Simulation summary

1. orthorhombic Mg5Rh6Ti in Cmmm: r2SCAN volume 14.7 Å³/atom
2. monoclinic Br12V2W in C2/m: r2SCAN+U+rVV10 volume 28.5 Å³/atom
3. trigonal Ac3N6P2Tm in P-3m1: r2SCAN volume 16.3 Å³/atom
4. C18H34N4O6 in P-1: r2SCAN+rVV10 volume 7.9 Å³/atom
5. tetragonal Br2Cl4K2Ni in I4/mmm: r2SCAN+U+rVV10 volume 25.0 Å³/atom
6. LaZn3Ge2 in C2/m: r2SCAN volume 19.2 Å³/atom
7. Sc5ZrIn6 in Immm: r2SCAN volume 22.2 Å³/atom
8. orthorhombic CaLaZn10 in Pmmm: r2SCAN volume 17.5 Å³/atom
9. monoclinic Pd3Sb2Sr2 in P2_1/c: r2SCAN+rVV10 volume 25.1 Å³/atom
10. orthorhombic La2Pt3Zn5 in Ibam: r2SCAN volume 19.2 Å³/atom
11. La2Pd4GaAl in P-3m1: r2SCAN volume 20.7 Å³/atom
12. orthorhombic F6O4STe2 in P2_12_12_1: r2SCAN volume 15.3 Å³/atom
13. Mn7Fe in Fm-3m: r2SCAN volume 13.5 Å³/atom
14. Ta4NbMn in P4/mmm: r2SCAN volume 16.7 Å³/atom
15. Mo6AlGe in Pm-3: r2SCAN volume 15.1 Å³/atom
16. tetragonal BBi2Sc4 in I4/mmm: r2SCAN volume 22.9 Å³/atom
17. monoclinic BaCuF6Hg in C2: r2SCAN+U volume 16.9 Å³/atom
18. Au4InSb in Cm: r2SCAN volume 22.1 Å³/atom
19. monoclinic Cs2Li2PaTe4 in C2/m: r2SCAN+rVV10 volume 35.7 Å³/atom
20. monoclinic As2CsK3O5 in Cm: r2SCAN volume 20.6 Å³/atom
21. Ca5Pd2Pt in I4/mcm: r2SCAN volume 25.5 Å³/atom
22. monoclinic Cd2Po2Rb2S in C2/m: r2SCAN+rVV10 volume 35.8 Å³/atom
23. triclinic AgBr8CeH2 in P-1: r2SCAN+rVV10 volume 28.5 Å³/atom
24. kappa-Mo4PZr9: r2SCAN volume 20.4 Å³/atom
25. orthorhombic InCm2SbO7 in Imma: r2SCAN volume 13.6 Å³/atom
26. tetragonal AgPd6Pt in P4/mmm: r2SCAN volume 15.2 Å³/atom
27. WMo2PtN in P4/mmm: r2SCAN volume 13.6 Å³/atom
28. monoclinic CsIN in C2/m: r2SCAN+rVV10 volume 46.9 Å³/atom
29. thortveitite-type As2Mg2O7 in C2/m: r2SCAN volume 11.8 Å³/atom; vs measured: volume = 11.77 Å³/atom (diffraction)
30. tetragonal Be2La2O7Si in P-42_1m: r2SCAN volume 11.8 Å³/atom
31. monoclinic Br5La4P in C2/m: r2SCAN+rVV10 volume 32.4 Å³/atom
32. Ti2GaAl2 in P4/m: r2SCAN volume 15.7 Å³/atom